DFT results

## Pb2Se3Tl2(110) slab (C2/m), 4.1 Å thin film
HSE06 results
electron affinity χ: 3.15 eV

## Ga2PdPtZr2 (P-6m2)
r2SCAN+SOC results
N(E) within ~0.2 eV of E_F: 0.574 states/eV per atom

## Pb2SSe (P4/mmm)
HSE06 results
computed width of the largest electronic gap close to E_F: 0.781 eV
computed gap between the highest occupied and lowest unoccupied levels: 0.781 eV
observed: PbS0.5Se0.5 (alloy, Fm-3m): band gap 0.33 eV (300 K)

## Hf2N4Sn (Cmcm)
PBEsol results
cell volume per atom: 12.0 Å³ per atom

## AsCuO4(110) slab (I4_1md), 9.0 Å thin film
TM results
ionization energy: 7.48 eV

## GeMg2N4Si (Pmn2_1)
HSE06 results
enthalpy of formation: -0.89 eV per atom

## NbNi2Sn (Fm-3m), In substituting for Sn, 1 in 8
r²SCAN results
unit cell dimension a: 6.147 angstrom
average bond length at the dopant site (8 nearest neighbors): 2.696 angstrom
atomic volume change ΔΩ/Ω_0: -0.089 %

## SrCa4S5 (C2/m), (100) surface, 17.5 Å film
HSE06 results
computed min. direct gap: 2.205 eV

## LaYIn6 (P-6m2), neutral Y-on-In antisite (site 2 of 2), 24-atom cell
PBEsol results
N(E) within ~0.4 eV of E_F: 0.475 states/eV per atom

## HfSSe (C2/c), sheet, 2 layers
rev-vdW-DF2 results
remark: doubtful
conduction-band effective mass: 0.40 m_0

## CaSi3Zn4 (P4/mmm), V_{Zn}^{×} center, vs. pure elements, 32 atoms/cell
BEEF-vdW results
remark: doubtful: it includes the strain energy of another functional's geometry
formation energy E_f: 0.20 eV

## Ca3SiSn2Sr3 (P-62c)
PBEsol results
enthalpy of formation: -0.60 eV per atom